First-principles data

crystal; space group; system; theory; remark; result; measured
CaYPt2; Fm-3m; (110) slab, slab thickness = 7.3 Å; HSE06; -; density of states within about 0.2 eV of the Fermi energy 0.404 states/eV per atom; -
Cu4AuSn; C2; -; PBEsol; -; "power reflection coefficient at 589 nm 69.92 %; refractive index at 589 nm 1.666; extinction coefficient k at 589 nm 3.879; refractive index at 193 nm 1.339; extinction coefficient k at 193 nm 1.885"; -
palmierite-type Sr3V2O8; -; -; HSE06; -; calculated energy band gap 5.19 eV; optical gap 3.75 eV (powder, diffuse reflectance edge)
ThAu2In; -; (110) film, ~12 Å thick, outermost Au replaced by Hg; HSE06; doubtful; density of states within about 0.2 eV of the Fermi energy 0.386 states/eV per atom; -
TaO2I; Cmcm; -; rev-vdW-DF2; -; me* 0.46 m_0; -
4H-ZnS; P63mc; Ti substituting for Zn (site 2 of 2), 1 in 16; r2SCAN; -; "net spin magnetization integrated over the cell 2 Bohr magnetons; maximum spin magnetic moment on a single atom 1.479 Bohr magnetons"; -
K2PtH4; P42/mnm; (100) surface, 11.1 Å film; LDA; -; EA 2.06 eV; -
Ta3B2; P4/mbm; hafnium at the tantalum position (Hf_Ta) (12-fold site), 1/24 substitution; r2SCAN; -; "lattice constant a 6.192 Å; lattice constant c 3.292 Å; doped-site bond distance d_avg, averaged over the 12 nearest neighbours 2.735 Å; relative change in mean atomic volume 0.505 %"; -
TbRh2Ge2; I4/mmm; -; PBEsol+SOC; -; "density of states within about 0.2 eV of the Fermi energy 1.781 states/eV per atom; maximum spin magnetic moment on a single atom 5.644 Bohr magnetons; largest magnitude of the atomic orbital moment μL 1.707 Bohr magnetons"; ordered moment 9.4 μB (for Tb)
VCr2Mn; I4/mmm; -; PBEsol; -; V/N 11.3 Å³ per atom; -
Ba2TiRuO6; Fm-3m; neutral vacant ruthenium site (Va_Ru), 40-atom supercell; PBEsol+U; doubtful: the average over energy may be far from the value at the Fermi level itself, and can even change the other way; density of states within about 0.4 eV of the Fermi energy 0.512 states/eV per atom; -
Ca2HgSn; Fm-3m; (110) surface, 16.0 Å film; TASK; -; EA 2.35 eV; -
Hf2BTe; R-3m; neutral vacant tellurium site (Va_Te), 28-atom supercell; PBEsol; -; density of states within about 0.4 eV of the Fermi energy 0.418 states/eV per atom; -
K2AlF6; -; (10-10) film, about 10 Å thick (on the ordered crystal's own axes), with Rb for the outermost K; TM; -; density of states within about 0.2 eV of the Fermi energy 1.497 states/eV per atom; -
Sr8BiSb3O2; Amm2; -; MS-PBEl; doubtful: a reported test of magnetic order or of stability may not show what is said of it; calculated energy band gap 1.22 eV; -
K2YBiS4; P2/m; -; r2SCAN+SOC; -; "calculated max. energy gap near EF 1.951 eV; calculated electronic gap between occupied and empty levels 1.951 eV"; -